## Sc2Ge2Se5, nanosheet, ε_biax = -1% in plane
PBE results
calculated lowest direct band-gap energy E_dir: 0.867 eV

## MoO3 (Cmcm), at 4 GPa
GW (G0W0 from PBE) results
calculated lowest direct band-gap energy E_dir: 1.430 eV
experiment: MoO3 (orthorhombic alpha-MoO3, Pnma): smallest direct gap = 3.2 eV (nanostructure, diffuse reflectance spectroscopy)